{"compound": "L10 MnAl", "system": "+1% [100] uniaxial strain", "method": "r2SCAN+rVV10", "calculated E_gap [eV]": 0.0}
{"compound": "VNO", "space_group": "I4_1md", "system": "with the lattice vectors of NbNO", "method": "PBE0-1/3", "calculated E_gap [eV]": 2.9}
{"compound": "TaN", "space_group": "Cmcm", "method": "LDA (VWN)", "density of electronic states g(E) within roughly 0.4 eV on either side of the Fermi level [states/eV per atom]": 0.260}
{"compound": "ZnN6", "space_group": "P2_1/c", "system": "biaxial ε_∥ = +1.5%, (100) plane", "method": "r2SCAN+D3(BJ)", "a-axis length [Å]": 3.429, "unit-cell parameter b [Å]": 16.35, "cell parameter along the c axis [Å]": 7.420, "mass per unit volume [g/cm^3]": 2.579, "mean NN distance [Å]": 1.278, "shortest bond length from Zn to its first coordination sphere [Å]": 1.976, "lab value": "ZnN6 (P21/c): a = 3.459, b = 16.261 Å (experimental cell quoted from ICSD 430428, on the paper's own axes)"}